Simulation summary

We ran PBE+D3(BJ) on Sb2S3 in R-3m and found that its ΔEf is -0.35 eV atom⁻¹. In experiments on Sb2S3 (amorphous), the formation enthalpy is -147.3 kJ/mol (298 K, orange).
We ran DFT (PBEsol) on the Zr3CN2 (001) surface in No. 71 (9.9 Å thick film) and found that its mean density of states in a window of roughly ±0.2 eV centred on EF is 0.435 states/eV per atom.
We ran DFT (LDA) on Mo3WTe8 in No. 187 and found that its computed maximum gap around the Fermi energy is 0.652 eV and its computed HOMO-LUMO gap is 0.652 eV.
We ran DFT (r2SCAN) on hexagonal Na3Sb in P63/mmc and found that its V/N is 29.0 Å³ per atom. In experiments on it, the volume is 29.48 Å³/atom (diffraction).
When S substituting for Sb (next to 6 Au and 3 Ca) in Ca3Au3PSb2 in P-6 (8.33% S) is calculated with DFT (PBEsol), the mean density of states in a window of roughly ±0.4 eV centred on EF is 0.151 states/eV per atom.
We ran PBE+D3(BJ) on a sheet of Sn2TiSSe5 in No. 8 (2-layer) and found that its mean density of states in a window of roughly ±0.2 eV centred on EF is 0.240 states/eV per atom.
We ran MACE-MPA-0 (machine-learned potential) on the Ag_Mg defect (site 3 of 3) in Zn2CdMg3O6 in No. 156 (site fraction 1/9) and found that its substitution energy E_sub is 5.47 eV.
We ran DFT (PBE) on SnSi2Ge3 in No. 44 (remark: without LO-TO splitting) and found that its ω_max(Γ) is 383 cm-1.
When MgZnO2 in Pm is calculated with DFT (PBEsol), the ΔEf is -2.06 eV atom⁻¹.
We ran DFT (PBEsol) on CeSrO3 in No. 156 and found that its computed bandgap energy is 1.98 eV.
When a neutral Ge vacancy in WMoGe2Si2 in Cmmm (36-atom cell, from the pure elements) is calculated with DFT (r2SCAN), the formation enthalpy is 1.59 eV.
When the V_Si^× defect (site 8 of 10) in SnGeSi10 in No. 8 (periodic cell with 36 atoms) is calculated with DFT (PBEsol), the computed HOMO-LUMO gap is 0.000 eV.
We ran DFT (PBE) on the Al3NiRu2 (100) surface in No. 65 (6.2 Å thick film) (remark: doubtful: it includes the strain energy of another functional's geometry) and found that its surface energy is 2.23 J/m².
When the V_O^× defect (5-fold site) in SnTiSr2O6 in No. 12 (30-atom supercell, referenced to the pure elements) is calculated with DFT (PBE), the formation enthalpy is 3.82 eV.
When the (110) surface of WGeSi in I4mm (9.2 Å film) is calculated with DFT (PBEsol), the average distance from each atom to its closest neighbor is 2.547 angstrom, the geometric slab thickness excluding atomic radii is 7.271 angstrom and the minimum nearest-neighbour distance is 2.493 angstrom.
We ran DFT (r2SCAN) on the In_Sn defect (next to 4 Sn) in Sn2SiGe3 in No. 156 (site fraction 1/12) and found that its substitution energy E_sub is -0.16 eV.
When the Bi_Ti defect (site 1 of 2) in Ti3HfN4 in No. 65 (site fraction 1/12) is calculated with DFT (r2SCAN), the a is 6.183 angstrom, the b is 8.746 angstrom, the cell parameter along the c axis is 3.112 angstrom, the doped-site bond distance d_avg, averaged over the 6 nearest neighbours is 2.340 angstrom and the relative variation of the volume per atom is 4.457 %.
When MgMnRh4O8 in F-43m is calculated with DFT (PBE), the net magnetization is 0.36 Bohr magnetons per atom.
We ran PBE0@PBE on the (11-20) surface of wurtzite CdTe in P63mc (11.7 Å film) and found that its VBM depth below vacuum is 6.20 eV. Experimentally, CdTe (F-43m) has an ionisation energy of 5.7 eV.
When IrMo3O8 in No. 10 is calculated with DFT (PBEsol) (remark: doubtful: two programs disagree under PBEsol), the net magnetization is 0.40 Bohr magnetons per atom.
When a neutral Cd-on-Zn antisite in MgCd2ZnTe4 in P1 (32-atom cell, from the pure elements) is calculated with PET-OMAD-S+D3(BJ) (machine-learned potential), the formation enthalpy is 0.01 eV.
We ran DFT (PBE) on the Sb_S defect in Cd2STe in No. 156 (doped with 25% antimony, biaxially strained by +3% in the ordered crystal's own (0001) plane) and found that its computed maximum gap around the Fermi energy is 0.248 eV and its computed HOMO-LUMO gap is 0.000 eV.
We ran DFT (PBEsol) on PbRuFe2 in No. 225 and found that its V/N is 14.5 Å³ per atom.
We ran SevenNet-l3i5 (machine-learned potential) on the Zr_Hf defect in MoHfN2 in No. 156 (site fraction 1/9) and found that its substitution energy E_sub is 0.21 eV.